Relaxed structures from a DFT study of interstitial Si in GeO2 (P3121)

They can include metastable forms and reference structures, such as a clean host or a free molecule. Learned potentials proposed many of the starting structures, and made any amorphous part.

A periodic cell (Ge24O48Si, charge +2), relaxed in DD-RSH-CAM with forces of up to 0.18 eV/Å left:
73
Lattice="-4.9875 -8.6387 0 -9.9751 0 0 0 0 -11.3487" pbc="T T T"
Ge -5.243 -7.372 -10.965
O -1.848 -0.564 -10.836
O -9.011 -4.802 -10.744
O -6.448 -0.597 -10.711
Si -12.46 -5.855 -10.339
O -3.73 -4.881 -10.302
O -6.046 -3.262 -10.159
O -11.187 -3.145 -10.161
O -8.754 -7.422 -10.061
O -13.038 -7.285 -9.941
Ge -10.05 -4.239 -9.53
Ge -2.817 -0.081 -9.462
Ge -7.372 -0.146 -9.372
Ge -5.057 -4.343 -9.304
O -11.271 -5.579 -9.117
O -6.098 -5.658 -8.926
O -3.788 -1.354 -8.888
O -8.607 -1.223 -8.908
O -6.794 -8.196 -8.172
O -9.274 -3.775 -8.1
O -11.447 -8.242 -8.025
O -4.343 -3.815 -7.858
Ge -6.163 -6.719 -7.556
Ge -11.116 -6.642 -7.552
Ge -8.619 -2.275 -7.529
Ge -3.67 -2.297 -7.443
O -9.482 -6.535 -7.161
O -4.556 -6.964 -7.002
O -2.034 -2.555 -7.021
O -7.002 -2.437 -7.003
O -12.094 -5.956 -6.359
O -7.023 -6.014 -6.253
O -9.525 -1.643 -6.236
O -4.533 -1.58 -6.152
Ge -3.696 -6.235 -5.7
Ge -8.637 -6.14 -5.696
Ge -1.154 -1.899 -5.695
Ge -6.151 -1.828 -5.622
O -1.836 -0.392 -5.262
O -4.295 -4.715 -5.204
O -9.218 -4.66 -5.075
O -6.727 -0.319 -5.045
O -8.847 -7.335 -4.482
O -13.686 -7.218 -4.295
O -6.264 -2.963 -4.342
O -11.197 -2.922 -4.322
Ge -7.846 -8.622 -3.947
Ge -5.249 -4.249 -3.858
Ge -12.685 -8.482 -3.703
Ge -10.194 -4.181 -3.738
O -6.27 -5.534 -3.326
O -3.793 -1.284 -3.34
O -11.217 -5.438 -3.165
O -8.681 -1.143 -3.183
O -6.856 -8.167 -2.619
O -4.257 -3.872 -2.512
O -9.218 -3.738 -2.397
O -11.79 -7.981 -2.315
Ge -6.132 -6.714 -2.124
Ge -3.582 -2.377 -2.035
Ge -8.579 -2.238 -1.875
Ge -11.078 -6.507 -1.842
O -1.957 -2.606 -1.514
O -9.44 -6.801 -1.413
O -4.676 -7.089 -1.278
O -6.976 -2.531 -1.349
O -6.914 -6.293 -0.563
O -4.365 -1.833 -0.605
O -9.515 -1.645 -0.533
O -11.711 -5.819 -0.365
Ge -5.957 -2.084 -0.054
Ge -11.14 -2.024 -0.123
Ge -8.563 -6.336 -0.028

A periodic cell (Ge24O48Si, charge +3, atomic moments summing to 0.8 μB), relaxed in r2SCAN with forces of up to 0.46 eV/Å left:
73
Lattice="-4.9875 -8.6387 0 -9.9751 0 0 0 0 -11.3487" pbc="T T T"
Ge -5.429 -7.3 -10.847
O -9.016 -4.743 -10.776
O -6.509 -0.495 -10.772
O -1.633 -0.354 -10.774
O -3.701 -4.791 -10.511
Si -12.507 -5.892 -10.395
O -6.155 -3.245 -10.153
O -11.228 -3.037 -10.075
O -8.87 -7.445 -10.01
O -13.282 -7.274 -9.951
Ge -10.1 -4.244 -9.497
Ge -5.026 -4.345 -9.424
Ge -7.532 -0.181 -9.406
Ge -2.874 -0.113 -9.414
O -5.939 -5.905 -9.179
O -11.379 -5.609 -9.13
O -3.785 -1.53 -8.993
O -8.78 -1.32 -8.965
O -6.809 -8.287 -8.079
O -11.586 -8.317 -7.996
O -9.302 -3.915 -7.992
O -4.375 -3.982 -7.847
Ge -6.117 -6.756 -7.548
Ge -11.163 -6.699 -7.511
Ge -8.647 -2.34 -7.494
Ge -3.658 -2.417 -7.437
O -9.454 -6.661 -7.227
O -6.953 -2.502 -7.084
O -4.473 -6.99 -6.99
O -1.968 -2.647 -7.042
O -6.989 -5.82 -6.355
O -12.025 -5.873 -6.252
O -9.469 -1.591 -6.15
O -4.488 -1.55 -6.161
Ge -8.641 -6.055 -5.759
Ge -1.162 -1.87 -5.668
Ge -6.164 -1.798 -5.658
Ge -3.691 -6.161 -5.627
O -1.839 -0.281 -5.33
O -4.307 -4.579 -5.202
O -9.264 -4.516 -5.195
O -6.767 -0.209 -5.175
O -8.853 -7.189 -4.426
O -6.351 -2.871 -4.269
O -13.783 -7.146 -4.161
O -11.308 -2.862 -4.225
Ge -7.863 -8.563 -3.95
Ge -5.255 -4.151 -3.776
Ge -12.728 -8.506 -3.739
Ge -10.235 -4.176 -3.749
O -3.882 -1.244 -3.363
O -6.308 -5.495 -3.273
O -8.771 -1.21 -3.272
O -11.287 -5.506 -3.249
O -6.803 -8.241 -2.566
O -4.196 -3.871 -2.398
O -9.201 -3.85 -2.355
O -11.759 -8.139 -2.305
Ge -6.028 -6.754 -2.116
Ge -3.521 -2.297 -1.998
Ge -11.034 -6.601 -1.908
Ge -8.494 -2.299 -1.921
O -9.324 -6.872 -1.529
O -6.815 -2.578 -1.48
O -1.827 -2.49 -1.54
O -4.606 -7.156 -1.117
O -9.305 -1.653 -0.457
O -4.255 -1.701 -0.499
O -6.86 -6.34 -0.445
O -11.613 -5.942 -0.36
Ge -5.927 -2.022 -0.071
Ge -10.991 -1.948 -0.101
Ge -8.617 -6.35 -0.023

A periodic cell (Ge24O48Si, charge +3, net moment 1 μB), relaxed in DD-RSH-CAM with forces of up to 0.12 eV/Å left:
73
Lattice="-4.9875 -8.6387 0 -9.9751 0 0 0 0 -11.3487" pbc="T T T"
Ge -8.678 -6.173 -11.332
Ge -3.676 -6.241 -11.339
Ge -1.206 -1.887 -11.319
O -4.332 -4.707 -10.948
O -9.244 -4.643 -10.791
O -1.819 -0.372 -10.83
O -6.76 -0.299 -10.812
O -6.259 -2.914 -10.184
O -8.751 -7.256 -9.998
O -13.71 -7.233 -9.944
O -11.177 -2.879 -9.919
Ge -5.316 -4.233 -9.632
Ge -7.698 -8.49 -9.459
Ge -12.677 -8.499 -9.423
Ge -10.17 -4.184 -9.416
O -6.29 -5.485 -8.99
O -11.167 -5.467 -8.882
O -8.688 -1.135 -8.84
O -3.7 -1.132 -8.836
O -4.298 -3.806 -8.301
O -6.672 -8.076 -8.152
O -11.68 -8.067 -8.09
O -9.235 -3.718 -8.043
Ge -6.052 -6.557 -7.673
Ge -3.583 -2.391 -7.734
Ge -11.01 -6.573 -7.59
Ge -8.536 -2.246 -7.558
O -4.417 -6.71 -7.153
O -9.4 -6.848 -7.074
O -6.886 -2.512 -7.111
O -2.212 -2.804 -6.74
O -11.881 -5.978 -6.199
O -6.853 -6.039 -6.236
O -4.411 -2.091 -6.097
O -9.177 -1.645 -6.05
Ge -13.504 -6.271 -5.782
Ge -8.453 -6.371 -5.735
Ge -6.127 -2.077 -5.658
Ge -2.961 -2.988 -5.165
O -9.013 -4.928 -5.005
O -4.078 -4.719 -5.045
O -6.558 -0.547 -5.027
O -1.194 -0.529 -4.753
Si -10.013 -1.609 -4.731
O -8.538 -7.624 -4.55
O -13.666 -7.407 -4.5
O -6.285 -3.201 -4.373
O -10.748 -2.991 -4.314
Ge -12.618 -8.583 -3.851
Ge -10.006 -4.482 -3.715
Ge -5.298 -4.436 -3.728
Ge -2.506 -0.034 -3.739
O -3.39 -1.543 -3.459
O -8.864 -1.298 -3.474
O -6.178 -5.799 -3.264
O -11.205 -5.587 -3.236
O -4.303 -3.871 -2.456
O -11.834 -8.144 -2.417
O -9.1 -3.905 -2.378
O -6.879 -8.208 -2.229
Ge -3.641 -2.391 -1.894
Ge -8.696 -2.339 -1.873
Ge -6.171 -6.705 -1.771
Ge -11.172 -6.64 -1.846
O -7.051 -2.267 -1.511
O -4.554 -6.947 -1.297
O -9.548 -6.8 -1.342
O -2.078 -2.625 -1.265
O -4.586 -1.54 -0.763
O -9.622 -1.606 -0.668
O -12.055 -5.985 -0.554
O -7.068 -5.931 -0.545
Ge -6.165 -1.763 -0.104

A periodic cell (Ge24O48Si, charge +3, atomic moments summing to 0.9 μB), relaxed in r2SCAN with forces of up to 0.18 eV/Å left:
73
Lattice="-4.9875 -8.6387 0 -9.9751 0 0 0 0 -11.3487" pbc="T T T"
Ge -3.648 -6.184 -11.344
Ge -8.665 -6.097 -11.345
Ge -1.207 -1.838 -11.288
O -4.316 -4.591 -11
O -9.291 -4.518 -10.86
O -6.779 -0.209 -10.87
O -1.794 -0.241 -10.869
O -6.347 -2.872 -10.08
O -8.846 -7.168 -9.951
O -13.8 -7.18 -9.902
O -11.315 -2.823 -9.818
Ge -5.337 -4.232 -9.608
Ge -7.754 -8.451 -9.459
Ge -12.732 -8.498 -9.422
Ge -10.255 -4.188 -9.414
O -6.335 -5.557 -9.021
O -3.808 -1.168 -8.973
O -11.277 -5.536 -8.946
O -8.803 -1.183 -8.919
O -4.26 -3.908 -8.236
O -6.715 -8.18 -8.062
O -11.687 -8.178 -8.032
O -9.271 -3.826 -7.988
Ge -3.511 -2.402 -7.798
Ge -5.999 -6.625 -7.661
Ge -10.989 -6.624 -7.595
Ge -8.548 -2.288 -7.585
O -9.304 -6.895 -7.162
O -4.309 -6.845 -7.199
O -6.84 -2.561 -7.198
O -2.099 -2.785 -6.773
O -6.738 -6.039 -6.156
O -11.789 -5.971 -6.131
O -4.344 -1.998 -6.136
O -9.144 -1.626 -6.042
Ge -13.471 -6.286 -5.761
Ge -8.419 -6.344 -5.748
Ge -6.1 -2.02 -5.714
O -9.002 -4.814 -5.108
O -4.124 -4.692 -5.115
Ge -2.909 -2.963 -5.149
O -6.535 -0.425 -5.115
O -1.229 -0.479 -4.823
Si -10.038 -1.58 -4.738
O -8.659 -7.558 -4.473
O -13.726 -7.374 -4.393
O -6.339 -3.107 -4.345
O -10.81 -2.965 -4.284
Ge -12.604 -8.591 -3.824
Ge -5.355 -4.433 -3.758
Ge -10.032 -4.518 -3.742
Ge -2.549 -0.011 -3.729
O -3.435 -1.582 -3.489
O -8.884 -1.315 -3.452
O -6.299 -5.824 -3.318
O -11.279 -5.66 -3.308
O -4.297 -3.981 -2.422
O -11.783 -8.259 -2.327
O -9.114 -4.005 -2.33
O -6.854 -8.283 -2.169
Ge -3.632 -2.451 -1.866
Ge -11.14 -6.675 -1.836
Ge -6.152 -6.709 -1.765
Ge -8.689 -2.389 -1.836
O -6.981 -2.373 -1.536
O -4.462 -6.944 -1.375
O -9.441 -6.814 -1.425
O -1.991 -2.669 -1.299
O -4.516 -1.506 -0.691
O -9.538 -1.572 -0.561
O -11.955 -5.924 -0.488
O -6.983 -5.852 -0.48
Ge -6.162 -1.751 -0.08
